{"formula": "DyNi6Sn6", "sg": "P6/mmm", "xc": "DFT (PBE)", "volume per atom [Å³/atom]": 17}
{"formula": "Ge2Sn2S2TeSe", "sg": "Pmm2", "xc": "DFT (PBE)", "volume per atom [Å³/atom]": 26}
{"formula": "BInN2", "sg": "Pmm2", "xc": "rev-vdW-DF2", "volume per atom [Å³/atom]": 13}
{"formula": "HfSnSO", "sg": "P3m1", "xc": "SCAN", "volume per atom [Å³/atom]": 19}
{"formula": "Pd2Ge", "sg": "P63/mmc", "xc": "DFT (PBEsol)", "volume per atom [Å³/atom]": 15}
{"formula": "h-scandium mononitride", "sg": "P63/mmc", "xc": "r2SCAN+rVV10", "volume per atom [Å³/atom]": 13, "measured": "ScN (Fm-3m): volume 11.39 Å³/atom (diffraction)"}
{"formula": "As2Ga3P", "sg": "Cm", "case": "Cm atomic arrangement", "xc": "DFT (r2SCAN)", "volume per atom [Å³/atom]": 22}
{"formula": "cobalt digermanide", "sg": "Cmce", "case": "at 4 gigapascals", "xc": "DFT (PBEsol)", "volume per atom [Å³/atom]": 14}
{"formula": "cobalt monoboride", "sg": "Pnma", "xc": "DFT (r2SCAN)", "volume per atom [Å³/atom]": 8, "measured": "volume 7.86 Å³/atom (diffraction)"}
{"formula": "Li4AgInPb2", "sg": "R-3m", "xc": "PET-OMat-S (machine-learned potential)", "volume per atom [Å³/atom]": 20}
{"formula": "Ni4Pt3", "sg": "C2/m", "case": "non-spin-polarized", "xc": "DFT (PBEsol)", "volume per atom [Å³/atom]": 13}
{"formula": "Cd2Nb", "sg": "Fddd", "xc": "PET-OMat-S (machine-learned potential)", "volume per atom [Å³/atom]": 22}
{"formula": "D022 TiAl3", "sg": "I4/mmm", "xc": "DFT (PBE)", "volume per atom [Å³/atom]": 16}
{"formula": "lead(II) bromide", "sg": "P42/mnm", "case": "(001) plane strained biaxially by +1%", "xc": "DFT (PBEsol)", "volume per atom [Å³/atom]": 38, "measured": "unstrained PbBr2 (Pnma): volume 30.34 Å³/atom (diffraction)"}
{"formula": "AgAuSn8", "sg": "C222", "xc": "DFT (PBEsol)", "volume per atom [Å³/atom]": 25}
{"formula": "MoWSSe3", "sg": "P3m1", "case": "+1.5% uniaxial strain along [0001]", "xc": "rev-vdW-DF2", "volume per atom [Å³/atom]": 20}
{"formula": "Nb3Au", "sg": "Pm-3n", "case": "-3% uniaxial strain along [111]", "xc": "PET-OMAD-S (machine-learned potential)", "volume per atom [Å³/atom]": 17, "measured": "unstrained Nb3Au (Pm-3n): volume 17.73 Å³/atom (diffraction)"}
{"formula": "BGaP2", "sg": "P3m1", "xc": "DFT (PBE)", "volume per atom [Å³/atom]": 16}
{"formula": "As2Cl2Na3V", "sg": "Fmm2", "case": "at 2 gigapascals", "xc": "PET-OMAD-S+D3(BJ) (machine-learned potential)", "volume per atom [Å³/atom]": 21}
{"formula": "NbSi2", "sg": "Fm-3m", "xc": "DFT (PBE)", "volume per atom [Å³/atom]": 19, "measured": "NbSi2 (P6222): volume 14.60 Å³/atom (diffraction)"}
{"formula": "Cu3O4Sn", "sg": "P2/m", "case": "at 1.5 gigapascals", "xc": "DFT (r2SCAN)", "volume per atom [Å³/atom]": 12}
{"formula": "OSb4Se4Te", "sg": "Cm", "xc": "PBE+D3(BJ)", "volume per atom [Å³/atom]": 26}
{"formula": "AlInO3", "sg": "P63/mmc", "case": "at 9 gigapascals", "xc": "PET-OMat-S+D3(BJ) (machine-learned potential)", "volume per atom [Å³/atom]": 11}
{"formula": "Ge2NbSi2Ti", "sg": "F222", "xc": "PET-OMAD-S (machine-learned potential)", "volume per atom [Å³/atom]": 15}